At the DFT-r2SCAN level, RbLiSO4 (F-43m) shows a volume of 16.2 Å³/atom. In the lab, RbLiSO4 (P21/c) shows a volume of 15.06 Å³/atom (diffraction).
According to DFT-HSE06, HgCs₂SiSe₄ (I-4, #82) (remark: without LO-TO splitting) has a highest zone-center phonon of 405 cm-1.
At the DFT-HSE06 level, intermetallic TaPt₂ (Cmcm, #63) shows a volume of 16.0 Å³/atom. Experiment gives it a volume of 15.90 Å³/atom (diffraction).
At the DFT-HSE06 level, Ag2MnZrSe4 (Fmm2) shows a computed band gap of 2.39 eV.